Simulation summary

Within PET-OMat-S (machine-learned potential), Si7Ge3Sn4 (space group #44) is found to have a bulk modulus of 60 GPa.

Within EAM (force field), NiFe (space group #166) (+0.5% uniaxial strain along [0001]) is found to have an energy relative to the unstrained cell of 0.231 meV/atom and a uniaxial stress, positive in tension of 1.301 GPa.

ordered Mg0.5Zn0.5O (space group #115) (+2.4% biaxial strain in the (100) plane) was studied in DFT (LDA) (remark: doubtful), where its lowest optical phonon at the zone centre (negative if imaginary) equals 185.1 cm⁻¹.

In4Ga3AlN8 (space group #156) was studied in vdW-DF-cx (remark: doubtful: it includes the strain energy of another functional's geometry), where its formation energy equals -0.49 eV per atom.

Within DFT-r2SCAN, TiSiO4 (titanium orthosilicate) (space group #12) (+3% uniaxial strain along [010]) is found to have a hole mass (harmonic mean over directions) of 1.964 m_e, an energy relative to the unstrained cell of 8.246 meV/atom and a uniaxial stress, positive in tension of 9.167 GPa.

otavite (cadmium carbonate) was studied in WC, where its volume equals 11.4 Å³ per atom. As measured, it has a volume of 11.39 Å³/atom (diffraction).

TiMo2TaS8 (space group #25) was studied in DFT-r2SCAN (remark: doubtful: it includes the strain energy of another functional's geometry), where its formation energy equals -1.08 eV per atom.

Within rSCAN, Ge7Si3 (space group R3m) is found to have an electron effective mass of 0.23 electron masses.